First-principles data

Bi3O4Cl (C2/c)
functional: rVV10
volume per atom: 18.1 Å^3/atom
measured: volume 18.66 Å³/atom (293 K, diffraction)

trigonal Ge2Sr
functional: AM05
volume per atom: 24.8 Å^3/atom
measured: volume 25.11 Å³/atom (diffraction)

alpha-P4S3 (Pnma, orthorhombic)
functional: GGA-PBEsol
volume per atom: 24.6 Å^3/atom
measured: volume 24.29 Å³/atom (diffraction)

Aurivillius-phase Bi2Nb2O9Sr (Cmc2_1, orthorhombic)
functional: r²SCAN
volume per atom: 13.9 Å^3/atom
measured: volume 13.53 Å³/atom (diffraction)

Na2S6Sn2Zn (Fdd2, orthorhombic)
functional: HSE06+D3
volume per atom: 24.2 Å^3/atom
measured: volume 25.28 Å³/atom (293 K, diffraction)

tetragonal γ-AlLiO2
functional: LDA
volume per atom: 10.0 Å^3/atom
measured: volume 10.52 Å³/atom (diffraction)

L21 AlNi2Zr
functional: GGA-PBE
volume per atom: 14.4 Å^3/atom

Ni2TiAl (Fm-3m)
functional: HSEsol
volume per atom: 12.2 Å^3/atom

L12 Rh3Sc
functional: r²SCAN
volume per atom: 14.8 Å^3/atom
measured: volume 14.83 Å³/atom (diffraction)

AuCl3 (P2_1/c, monoclinic)
functional: r2SCAN+D4
volume per atom: 26.5 Å^3/atom
measured: volume 26.81 Å³/atom (diffraction)

Ruddlesden-Popper Ba2S4Zr
functional: LDA
volume per atom: 26.3 Å^3/atom

Bi12O20Si (I23, cubic)
functional: AM05
volume per atom: 15.8 Å^3/atom
measured: volume 15.63 Å³/atom (diffraction)

Br3CsMn (P6_3/mmc, hexagonal)
functional: r2SCAN+D3
volume per atom: 32.1 Å^3/atom
measured: volume 32.76 Å³/atom (diffraction)

LaOs2 (P6_3/mmc, hexagonal)
functional: r2SCAN+D4
volume per atom: 19.0 Å^3/atom
measured: LaOs2 (Fd-3m): volume 19.29 Å³/atom (diffraction)

C14 CaMg2
functional: LDA
volume per atom: 26.4 Å^3/atom
measured: volume 28.62 Å³/atom (diffraction)

KTP-type AsO5RbTi
functional: revPBE
volume per atom: 16.0 Å^3/atom
measured: volume 14.90 Å³/atom (295 K, diffraction)